At the DFT (LDA) level, CrTi2HfN4 (space group P2/m) shows an average volume per atom of 9.4 A^3/atom.

According to DFT-PBE, zinc-blende BP (space group F-43m) (-1.5% uniaxial strain along [111]) (remark: without LO-TO splitting) has a highest optical phonon frequency at Γ of 821 cm-1. Experimentally, unstrained BP (zinc blende, F-43m) has a highest zone-centre phonon of 794 cm⁻¹ (300 K, Raman scattering).

At the HSE06@PBE level, T1-phase NaNbO3 (space group Cmcm) ((001) biaxial strain, ε = -4.5%) shows a calculated VBM–CBM gap of 3.66 eV. As measured, unstrained NaNbO3 (Pbcm) has a band gap of 3.78 eV (295 K, spectroscopic ellipsometry).

At the DFT (LDA) level, B2NAs (space group P-6m2) shows an average volume per atom of 14.1 A^3/atom.

According to HSE06@PBE, BiSbAs2O8 (space group Pm) (+3% uniaxial strain parallel to [001]) has a calculated direct band gap of 4.421 eV.

At the DFT (LDA) level, Ba2FeTaO6 (space group P4/mmm) (remark: not the ground state) shows a density of states N(E) averaged over approximately EF ± 0.2 eV of 0.244 states/eV per atom, a spin polarization ratio near the Fermi energy of -48.64 % and a largest single-site spin moment (m_max) of 3.063 Bohr magnetons.

According to r²SCAN+D4, Ga2SeS (space group P6_3mc) ((0001) biaxial strain, ε = -1%) has an average volume per atom of 22.8 A^3/atom.

At the DFT-PBEsol level, Ni3Fe (space group R-3m) (at a pressure of 6 GPa) shows a (V − V0)/V0 of -2.619 %.